Computed values

We ran r2SCAN+rVV10 on a (100)-oriented surface of CuNiO2 in C2/m (slab thickness = 7.2 Å) (remark: doubtful) and found that its ionisation energy is 5.1 eV. We ran r2SCAN+D3(BJ)-ATM on Ga2Al3N5 in C2/m and found that its calculated band gap is 3.2 eV. Experimentally, Al0.6Ga0.4N (alloy, wurtzite, P63mc) has a band gap of 4.72 eV (film, 295 K, optical transmission). We ran DFT-r2SCAN on PdAg in P-6m2 and found that its density of states within about 0.4 eV of the Fermi energy is 0.450 states/eV per atom. We ran DFT-r2SCAN on ScCu5Ga6Si in P1 (dopants far apart) and found that its shortest Si···Si pair distance d_min is 4.181 Å. We ran DFT-r2SCAN on a neutral magnesium-on-nickel antisite defect in Mg3Ni2Ga in Fd-3m (24 atoms/cell) and found that its mean radial displacement of the defect's first coordination shell (positive outward) is 0.079 Å and its largest host-atom relaxation distance is 0.146 Å. When a neutral bismuth-on-molybdenum antisite defect (5-fold site) in CuBiMo2O8 in P1 (36 atoms/cell) is calculated with DFT-HSE06, the calculated energy of the lowest unoccupied state relative to the highest occupied state is 2.238 eV, the total spin moment ms of the cell is 1 μB and the maximum spin magnetic moment on a single atom is 0.749 μB. We ran DFT-r2SCAN on a (100)-oriented surface of IrCuZnGa in I-4m2 (slab thickness = 3.8 Å) (remark: doubtful) and found that its workfunction is 4.3 eV. We ran DFT-r2SCAN on a (11-20)-oriented surface of Cd2In2O5 in R3m (slab thickness = 7.1 Å) and found that its electron affinity (EA) is 4.9 eV.